Computed values

spinel MnV2O4
functional: optB86b-vdW
volume: 10.6 Å³ per atom
measured: volume = 11.04 Å³/atom (diffraction)

GdRu2 [P6_3/mmc]
functional: LDA
volume: 16.9 Å³ per atom